How well do first-principles methods describe CuAs2O4 (P42/mbc)?

Lattice constant a
- calculated, BEEF-vdW: 9.166 Å
- calculated, LDA: 8.43 Å
- calculated, rev-vdW-DF2: 8.693 Å
- calculated, PBEsol: 8.639 Å
- calculated, revPBE+D3: 8.63 Å
- calculated, SCAN: 8.626 Å
- calculated, r2SCAN+D3: 8.568 Å
- calculated, PBE0: 8.856 Å
- calculated, r2SCAN+D3(BJ): 8.544 Å
- calculated, PBE: 9.164 Å
- calculated, HSE06: 8.883 Å
- calculated, revTPSS: 8.77 Å
- calculated, r²SCAN: 8.683 Å
- calculated, HSEsol: 8.603 Å
- measured: 8.59 Å (diffraction)

Curie-Weiss temperature
- calculated, r²SCAN: 37 K
- measured: 39 K (from the magnetic susceptibility, on randomly oriented crystals)

Lattice constant c
- calculated, vdW-DF-cx: 5.561 Å
- calculated, PBEsol: 5.563 Å
- calculated, HSE06: 5.562 Å
- calculated, r2SCANh: 5.531 Å
- calculated, rev-vdW-DF2: 5.601 Å
- calculated, HSEsol: 5.508 Å
- calculated, LDA: 5.506 Å
- calculated, HSE06+D3: 5.527 Å
- calculated, r2SCAN0: 5.514 Å
- calculated, vdW-DF2: 5.812 Å
- calculated, SCAN: 5.544 Å
- calculated, r²SCAN: 5.543 Å
- calculated, PBE: 5.645 Å
- calculated, PBE0: 5.561 Å
- measured: 5.57 Å (trippkeite, single crystal, X-ray diffraction)
- measured: 5.56 Å (diffraction)
- measured: 5.573 Å (trippkeite)

Density
- calculated, r2SCAN+U+rVV10: 4.58 g/cm³
- calculated, HSE06+D3: 4.57 g/cm³
- calculated, PBEsol: 4.432 g/cm³
- calculated, r2SCAN+D3(BJ): 4.562 g/cm³
- calculated, r2SCAN+rVV10: 4.56 g/cm³
- calculated, r2SCAN+U: 4.44 g/cm³
- calculated, r²SCAN: 4.41 g/cm³
- measured: 4.49 g/cm³ (trippkeite, single crystal)

Volume
- calculated, PBE0: 15.58 Å³/atom
- calculated, r2SCAN+D3: 14.5 Å³/atom
- calculated, PBE: 16.93 Å³/atom
- calculated, PBEsol: 14.85 Å³/atom
- calculated, rVV10: 15.4 Å³/atom
- calculated, r²SCAN: 14.93 Å³/atom
- calculated, revTPSS: 15.27 Å³/atom
- calculated, revPBE+D3: 14.91 Å³/atom
- calculated, PET-OMat-S+D3(BJ) (machine-learned potential): 15.04 Å³/atom
- calculated, HSE06: 15.67 Å³/atom
- calculated, r2SCAN0: 14.59 Å³/atom
- calculated, LDA: 13.98 Å³/atom
- calculated, vdW-DF2: 16.87 Å³/atom
- calculated, AM05: 16.17 Å³/atom
- measured: 14.65 Å³/atom (diffraction)

Highest zone-center phonon (calculated without LO-TO splitting)
- calculated, vdW-DF3-opt2: 733 cm⁻¹
- calculated, LAK: 789 cm⁻¹
- calculated, BEEF-vdW: 716 cm⁻¹
- calculated, PBEsol: 750 cm⁻¹
- calculated, PET-OMat, harmonic, on a structure that the potential relaxed and DFT didn't: 744 cm⁻¹
- calculated, r2SCAN+rVV10: 785 cm⁻¹
- calculated, revPBE+D3: 742 cm⁻¹
- calculated, r2SCAN+D3: 788 cm⁻¹
- calculated, vdW-DF2: 681 cm⁻¹
- calculated, vdW-DF-cx: 741 cm⁻¹
- calculated, rev-vdW-DF2: 731 cm⁻¹
- calculated, r²SCAN: 784 cm⁻¹
- calculated, LDA: 767 cm⁻¹
- calculated, PBE: 734 cm⁻¹
- measured: 810 cm⁻¹ (micro-Raman)
- measured: 806.4 cm⁻¹ (tetragonal trippkeite (schafarzikite type), 295 K, Raman spectroscopy)

Net moment
- calculated, PBEsol: 0.143 μB/atom
- calculated, PBE: 0.143 μB/atom
- calculated, HSEsol: 0.143 μB/atom
- calculated, r²SCAN: 0.143 μB/atom
- calculated, r2SCAN+D3: 0.143 μB/atom
- calculated, revTPSS: 0.143 μB/atom
- calculated, PBE0: 0.143 μB/atom
- calculated, rev-vdW-DF2: 0.143 μB/atom
- calculated, LDA: 0 μB/atom
- calculated, HSE06: 0.143 μB/atom
- calculated, r2SCAN+D4: 0.143 μB/atom
- calculated, MS2: 0.143 μB/atom
- calculated, r2SCAN+D3(BJ): 0.143 μB/atom
- calculated, revPBE+D3: 0.143 μB/atom
- measured: 0.15 μB/atom (at 1.85 K, by SQUID magnetometry, on randomly oriented crystals)

Curie temperature
- calculated, r²SCAN: 15 K
- measured: 7.4 K (by heat capacity, on randomly oriented crystals)